Calculated properties

As measured, V3Ir (A15, Pm-3n) has a band gap of 0 eV (a metal, no gap). At the HSE06 level, V3Ir (Fm-3m) shows a computed band gap of 0.00 eV.
Experiment gives GaTe0.5Se0.5 (alloy, monoclinic, C2/m) a band gap of 1.8 eV (nanostructure, photoluminescence). According to DD-r²SCANH+SOC, Ga2TeSe (P-6m2) (ε_[11-20] = -1.2%, uniaxial) has a computed band gap of 1.23 eV.
At the HSE06 level, Cd4S2SeTe (I-4) shows a computed band gap of 1.64 eV.
At the HISS level, CaPd2As2P2 (Immm) shows a computed band gap of 0.00 eV.
At the PBEsol0+SOC level, CdB2O4 (Cccm) (ε_[100] = +0.8%, uniaxial) shows a computed band gap of 5.57 eV.
When unstrained GaN (zincblende, F-43m) is measured, the band gap is 3.3 eV (low temperature). According to HSE06, zinc-blende GaN (F-43m) (-1% biaxial strain in the (110) plane) has a computed band gap of 3.06 eV.
At the r2SCAN level, CsSrIrH6 (F-43m) shows a computed band gap of 3.28 eV.
In the lab, unstrained Si (phase not stated) shows a band gap of 1.12 eV (indirect, intrinsic). According to HSE12s, Si (C2/m) (ε_[100] = +2%, uniaxial) has a computed band gap of 0.85 eV.
At the LDA level, GaAl2BN4 (I-4) shows a computed band gap of 3.05 eV.
According to AM05, ZrAuCu4 (F-43m) has a computed band gap of 0.00 eV.
According to HSE12s, CaLaRu2Sn2 (P4mm) ((001) plane strained biaxially by +4.5%) has a computed band gap of 0.00 eV.
According to LDA, BaSrAg2P2 (P-3m1) (remark: doubtful: the gap is so narrow that the bands may be crossed or inverted) has a computed band gap of 0.08 eV.
At the HSE03 level, Zn3Pt6CoNi2 (C2/m) (at the lattice parameters of Mg3Pt6CoNi2) shows a computed band gap of 0.00 eV.
According to HISS, SrSc2O4 (Ama2) (+1% equibiaxial strain in (010), other strain components zero) has a computed band gap of 5.71 eV.
According to SG4, Li2Ca2SbBi (P-6m2) has a computed band gap of 0.00 eV.
At the LDA level, BaSrMg2Zn4Ge4 (C2/m) shows a computed band gap of 0.00 eV.
According to BEEF-vdW, NaLa2TaO6 (P21/c) ([010]–[100] shear strain: +1.5%) has a computed band gap of 3.85 eV.
At the M06-SX level, Mg2CdZnO4 (P-4m2) (ε_[001] = -0.5%, uniaxial) shows a computed band gap of 3.19 eV.
According to LDA, Zr4P2Se3S (Pm) (-1.5% uniaxial strain along [100]) has a computed band gap of 0.00 eV.
According to PBEsol, AgZrPO5 (C2/c) has a computed band gap of 2.93 eV.
According to HSE06, NaZnSH (R-3m) has a computed band gap of 3.99 eV.
In the lab, In0.5Ga0.5N (alloy, wurtzite, P63mc) shows a band gap of 1.75 eV (film, 295 K, optical absorption). At the PBEsol level, InGaN2 (I-42d) (+1% biaxial strain in the (001) plane, other dimensions held) shows a computed band gap of 0.34 eV.
According to PBEsol, KBiF6 (P312) has a computed band gap of 3.40 eV.
At the r2SCAN level, FeCo3Al2 (P4/mmm) shows a computed band gap of 0.00 eV.